First-principles data

We ran DFT (r2SCAN) on Na2HgSiS3Se in Cm and found that its cell volume per atom is 23.4 A^3/atom.
When ZnBe5 in F-43m, No. 216 is calculated with DFT-PBEsol, the direction-averaged ωp is 4.879 eV, the ρ × λ (directional average) is 18.36 10⁻¹⁶ Ω m², the νH is 0.156, the aggregate compressional wave velocity VP is 8.742 km s⁻¹, the shear sound speed (polycrystalline) is 5.580 km s⁻¹ and the Debye temperature ΘD from the average sound velocity is 881.6 K.
We ran PET-OMat-S (machine-learned potential) on NbW4MoC6 in P-6m2 and found that its compression modulus is 351 GPa.
When Ti4B2PSe in P-6m2, No. 187 is calculated with DFT (r2SCAN), the electron-phonon resistivity at 300 K is 37.6 μΩ·cm.
When Hg2Cd3S5 in R3m, No. 160 ([0001] axis strained uniaxially by -1%) is calculated with CAM-B3LYP, the theoretical E_gap is 3.60 eV.
We ran DFT-PBEsol on MgIn2SnAs4 in I-42m (+0.5% biaxial strain in the (001) plane) and found that its elastic strain energy is 0.285 meV atom⁻¹ and its average in-plane normal stress (+ tensile, − compressive) is 0.326 GPa.
We ran DFT (LDA) on ZnZrNi2 in P4/mmm and found that its electronic density of states near the Fermi level (within about 0.2 eV) is 0.721 states/eV per atom and its ⟨vF⟩ is 3.527 10⁵ m/s.
When Al4PdNiRu4 in Amm2, No. 38 is calculated with MACE-MPA-0 (machine-learned potential), the cell volume per atom is 13.5 A^3/atom.
We ran r2SCAN+rVV10 on Al2AuPt3Y2 in P3m1, No. 156 and found that its cell volume per atom is 18.8 A^3/atom.
In experiments on unstrained RbCdCl3 (Pnma), the volume is 26.90 Å³/atom (diffraction). When RbCdCl3 in P63/mmc (+1.5% biaxial strain in the (10-10) plane) is calculated with DFT (r2SCAN), the cell volume per atom is 29.8 A^3/atom.
When GaHf4PC2 in P-6m2, No. 187 is calculated with PET-MAD-S 1.6 (machine-learned potential), the formation energy per atom is -1.08 eV atom⁻¹.
We ran DFT (r2SCAN) on Y2Ba2O5 in C2/m, No. 12 and found that its formation energy per atom is -3.35 eV atom⁻¹.